RhSb (Pnma): calculated and measured properties

Volume. Calculations give 18.22 Å³/atom with PBEsol, 18.63 Å³/atom with r²SCAN, 18.41 Å³/atom with r2SCAN+rVV10, 19 Å³/atom with PBE and 18.24 Å³/atom with PET-OMAD-S (machine-learned potential). Measurements give 18.26 Å³/atom (diffraction).

Density. Calculations give 10.23 g/cm³ with PBEsol, 9.82 g/cm³ with PBE, 10.13 g/cm³ with r2SCAN+rVV10 and 10.01 g/cm³ with r²SCAN. Experiment gives 10.27 g/cm³ (MnP type, bracketed value, consistent with X-ray cell).